With HSE06@PBE, we obtain for rhombohedral GaAl3O6 (R-3) (R-3 order with 12% unlike pairs) a computed band gap of 6.28 eV. In experiments on GaAl3O6 (alloy, R-3c), the band gap is 7.88 eV (film, XPS energy-loss onset). With vdW-DF, we obtain for tetragonal PbZrN2 (P4/nmm) a mean electron mass of 0.24 electron masses. With MACE-MPA-0 (machine-learned potential), we obtain for BiSb (R3m) a bulk modulus of 33 GPa. With PBE, we obtain for trigonal Hf4ZrNbN6 (P3m1) (+3% biaxial strain in the (0001) plane, other dimensions held) a density of states within about 0.4 eV of the Fermi level of 0.349 states/eV per atom, an energy relative to the unstrained cell of 36.41 meV/atom and a mean in-plane stress, positive in tension of 15.83 GPa.